Computed values

* FeCdSe2 (Cm): PBEsol shortest distance from Se to its first shell of neighbours 2.392 Å, longest distance from Se to its first shell of neighbours 2.623 Å
* Ta2SiGe (Pmm2): PBEsol (remark: without LO-TO splitting) highest zone-center phonon frequency 374 cm-1
* ZrMoN2 (P-6m2): PET-OMAD-S (machine-learned potential) elastic constant C44 133.0 GPa, Poisson's ratio (Hill average) 0.311, longitudinal speed of sound in a polycrystal 7.218 km/s, transverse speed of sound in a polycrystal 3.778 km/s, elastic Debye temperature 571.5 K
* TiC2O6 (C222): SevenNet-l3i5 (machine-learned potential) volume 11 Å³/atom
* LiNbO3-type TiMnO3: PBEsol (remark: not the ground state) volume 11 Å³/atom; vs observed: TiMnO3 (R-3): volume = 10.89 Å³/atom (diffraction)
* Nb2N3 (P-3m1): PBEsol density of states within about 0.2 eV of the Fermi level 0.360 states/eV per atom, shear modulus (Hill average) 164.0 GPa, Young's modulus (Hill average) 419.9 GPa, elastic constant C11 506.1 GPa, elastic constant C12 197.8 GPa, elastic constant C13 186.2 GPa
* Ta2O5 (Pmmn): PBE density 7.414 g/cm³, mean distance to the nearest neighbour 1.912 Å, lattice constant a 3.864 Å, lattice constant b 13.11 Å, lattice constant c 3.909 Å; vs observed: Ta2O5 (orthorhombic): density = 8 g/cm³
* NbTiCN (R3m): PET-OMAD-S (machine-learned potential) volume 10 Å³/atom
* WTiO5 (Pmc21): PBEsol formation energy -2.5 eV/atom
* Mn2NiPd (Pmmm), on the lattice of Mn2PtPd: LDA (VWN) net magnetic moment 0.0 μB/atom
* W4Nb (Fmmm), -2% axial strain in the [010] direction: PBEsol density of states within about 0.2 eV of the Fermi level 0.415 states/eV per atom, energy relative to the unstrained cell 7.319 meV/atom, uniaxial stress, positive in tension -7.173 GPa
* 1T-NbSe2, -1.5% biaxial (0001) strain at constant perpendicular cell length: PBE+D3(BJ) density of states within about 0.2 eV of the Fermi level 0.514 states/eV per atom, mean Fermi velocity 5.559 10⁵ m/s, energy relative to the unstrained cell 5.745 meV/atom, mean in-plane stress, positive in tension -2.950 GPa
* Tl2As2TiS6 (P-3): GLLB-SC hole mass (harmonic mean over directions) 0.583 m_e
* GeSi2C2Sn (Cm), -3% axial strain in the [001] direction: PBEsol density of states within about 0.2 eV of the Fermi level 0.080 states/eV per atom, energy relative to the unstrained cell 5.781 meV/atom, uniaxial stress, positive in tension -4.027 GPa
* Ta4Ti4CN7 (Amm2): r2SCAN+rVV10 (remark: doubtful: it includes the strain energy of another functional's geometry) formation energy -1.5 eV/atom
* SnSi7C8 (Cm), -4.5% axial strain in the [001] direction: GFN1-xTB (tight binding) mean electron effective mass 0.62 m_e
* LuLaTl2S4 (C2/m): PBE volume 28 Å³/atom
* In2GaSb2As (P3m1): LDA density of states within about 0.2 eV of the Fermi level 0.093 states/eV per atom
* Ga3P2As (P3m1), under 6 GPa: PBEsol change in volume -6.304 %
* PbSiGe2 (Pmm2), +1.5% uniaxial strain along [100]: rev-vdW-DF2 calculated band gap 0.0 eV
* ZnCa5O6 (P-6m2), +3% biaxial (0001) strain at constant perpendicular cell length: PBE+D3 calculated band gap 2.2 eV
* HFeSe2 (P-1): r2SCAN net magnetic moment 0.0 μB/atom
* SC16 GaAs (Pa-3), at 1.5 GPa: PET-OMAD-S (machine-learned potential) volume 20 Å³/atom; vs observed: GaAs (F-43m) at ambient pressure: volume = 22.59 Å³/atom (diffraction)
* Na3BrI2 (P-3m1), +3% (0001) biaxial strain: PBEsol energy relative to the unstrained cell 4.653 meV/atom, mean in-plane stress, positive in tension 0.792 GPa